Calculated properties

TiNb5C2N4 (space group P1, #1) was studied in HSE06, where its density of states N(E) averaged over approximately E_F ± 0.4 eV equals 0.297 states/eV per atom. Au at the Cu position (AuCu) in stannite-type Cu2CdGeTe4 (sublattice concentration 1/8) was studied in PBE0, where its calculated energy gap between occupied and unoccupied states equals 1.099 eV. Within r2SCAN, vanadium at the Ti position in L12 TiPd3 (space group Pm-3m, #221) (sublattice concentration 1/8) is found to have a lattice parameter a of 3.893 Å, an average distance from the dopant site to its 12 nearest neighbors of 2.766 Å and a relative change in volume per atom of 0.000 %. Within PBEsol, the (100) surface plane of SrNi2Si (space group Pmmn, #59) (t_film = 7.9 Å) is found to have a γ_surf of 1.4 J m-2. A neutral native Rb interstitial (Rb_i) in RbNaHgF6 (space group P312, #149) (27-atom simulation cell, with respect to the elemental phases) was studied in HSE06 (remark: doubtful: it includes the strain energy of another functional's geometry), where its E_f equals -6.6 eV. A film with its surfaces parallel to the (101) planes of HfPt2 (approximately 13 Å in thickness, {301}-oriented in the parent tetragonal frame, nickel in place of the outermost platinum) was studied in optB88-vdW, where its work function equals 4.7 eV. The (0001) surface plane of Co4Ni3 (space group P63/m, #176) (t_film = 9.9 Å) was studied in r2SCAN (remark: doubtful), where its spin polarization near E_F equals -77.39 %. Within r2SCAN, the (100) surface of Y2Pd2In (space group P4/mbm) (7.7 Å film) is found to have a γ_surf of 1.4 J m-2. Within PBEsol, InAs (space group P42/mnm) is found to have a formation enthalpy of -0.1 eV/atom. When InAs (zincblende, F-43m) is measured, the formation enthalpy is -0.299 eV/atom (300 K). Hf2TaMoSi2 (space group Pmc21) was studied in PBEsol, where its density of states N(E) averaged over approximately E_F ± 0.4 eV equals 0.303 states/eV per atom, its modulus of rigidity (Hill average) equals 116.6 GPa, its Hill-averaged Young's modulus equals 290.7 GPa, its Poisson's ratio (Voigt–Reuss–Hill average) equals 0.246, its longitudinal wave speed c_L in a polycrystal equals 5.498 km/s and its transverse wave speed c_T in a polycrystalline solid equals 3.190 km/s. Within LDA, a neutral O-site vacancy (VO) (site 5 of 7) in PbFe2P4O14 (space group P-1, #2) (42 atoms/cell) (remark: not the ground state) is found to have a net μ_spin per cell of 20 Bohr magnetons and a largest atomic spin magnetic moment of 4.199 Bohr magnetons. Within r2SCAN+SOC, Ta at the Zr position (TaZr) (next to 4 Hf, 4 Zn and 4 Zr) in HfZr4Zn3 (space group P4/mmm, #123) (sublattice concentration 1/16) (remark: doubtful: the cell may not be fully relaxed) is found to have a density of states N(E) averaged over approximately E_F ± 0.4 eV of 0.770 states/eV per atom. Within HSE06, the (0001) surface plane of AcAt3 (space group P63/m, #176) (t_film = 4.9 Å) is found to have an ionization energy of 7.0 eV. B substituting for O (site 1 of 2) in CaNi4O8 (space group R-3m) (1 in 16) was studied in r2SCAN (remark: doubtful), where its substitution energy E_sub equals 0.9 eV. Within LDA, an atomically thin sheet of PtSn2V2Se10 (space group Cm, #8) (number of layers: 2) (remark: not the ground state) is found to have a magnetization M of 0.1 μB/atom. A neutral Ga-site vacancy (VGa) (site 4 of 5) in In2Ga5AlP8 (space group P3m1, #156) (48 atoms/cell) was studied in AM05 (remark: doubtful), where its net μ_spin per cell equals 1 Bohr magnetons. Within HSEsol, the (11-20) surface plane of YAlCO (space group R-3m, #166) (t_film = 3.4 Å) is found to have an EA of 1.9 eV. Within HSE12, Sr2SbBr (space group I41/amd, #141) is found to have a calculated E_gap of 1.8 eV. Within r2SCAN, ZrMo3C2N2 (space group C2/m) is found to have a formation enthalpy of -0.5 eV/atom. Sb substituting for Hg (site 1 of 2) in MgHgSe2 (space group P1) (1 in 8) was studied in BLYP (remark: doubtful: it includes the strain energy of another functional's geometry), where its substitution energy E_sub equals 1.3 eV. AuTe2Cl (space group P1) was studied in BEEF-vdW, where its volume equals 31 A^3/atom. When AuTe2Cl (Cmcm) is measured, the volume is 26.16 Å³/atom (diffraction). The (001) surface plane of Pd5AuAl6 (space group P2/m, #10) (t_film = 19.5 Å) was studied in HSEsol, where its work function equals 4.9 eV. Within r2SCAN, the (100) surface of In2AlAs3 (space group C2) (6.3 Å film) is found to have a γ_surf of 0.7 J m-2. Within r2SCAN+rVV10, a neutral Ge-site vacancy (VGe) in Co2GaGe (space group Fm-3m, #225) (32 atoms/cell) is found to have a density of states N(E) averaged over approximately E_F ± 0.4 eV of 0.430 states/eV per atom, a spin polarization near E_F of 17.13 % and a largest atomic spin magnetic moment of 0.747 Bohr magnetons.